Calculated properties

In the lab, undoped Si (Fd-3m) shows a band gap of 1.11 eV (300 K). Calculations on a neutral Li interstitial in diamond cubic Si (space group Fd-3m) (54-atom cell) with LDA yield a calculated max. energy gap near E_F of 0.471 eV and a calculated energy gap between occupied and unoccupied states of 0.000 eV.

With r2SCAN+D3(BJ)-ATM, we obtain for a neutral S-on-Se antisite defect (site 3 of 3) in ordered In0.75Ga0.25Se0.75S0.25 (space group P3m1) (periodic cell with 32 atoms) a calculated max. energy gap near E_F of 0.945 eV and a calculated energy gap between occupied and unoccupied states of 0.945 eV.

Measurements on undoped SiC (2H, P63mc) find a band gap of 3.3 eV (indirect). With GFN1-xTB (tight binding), we obtain for N substituting for C (site 5 of 5) in SiC (space group P3m1) (1 in 20) a calculated max. energy gap near E_F of 2.201 eV and a calculated energy gap between occupied and unoccupied states of 0.000 eV.

In experiments on MgZn2O3 (alloy, P63mc), the band gap is 3.99 eV (film, optical transmission). With PBE, we obtain for Cu incorporated on the Mg sublattice (site 1 of 2) in MgZn2O3 (space group P3m1) (1-in-6 replacement) a calculated max. energy gap near E_F of 0.631 eV and a calculated energy gap between occupied and unoccupied states of 0.000 eV.

Calculations on lanthanum yttrium oxide (space group P-3m1) with PBEsol yield a calculated max. energy gap near E_F of 3.532 eV and a calculated energy gap between occupied and unoccupied states of 3.532 eV.

As measured, undoped ZnSe0.5Te0.5 (alloy, F-43m) has a band gap of 2.12 eV. With HSE06@PBE, we obtain for a neutral native Se interstitial in ordered ZnSe0.5Te0.5 (space group P3m1) (+3% biaxial strain in the (0001) plane, 36-atom supercell) a calculated max. energy gap near E_F of 1.470 eV and a calculated energy gap between occupied and unoccupied states of 1.470 eV.

With WC, we obtain for KLiTe (space group P4/nmm) (at a (001) biaxial strain of +1.5%) a calculated max. energy gap near E_F of 2.474 eV and a calculated energy gap between occupied and unoccupied states of 2.474 eV.

Calculations on a neutral H interstitial in MgZnGeO4 (space group Imma) (periodic cell with 28 atoms) with LAK yield a calculated max. energy gap near E_F of 2.355 eV and a calculated energy gap between occupied and unoccupied states of 0.000 eV.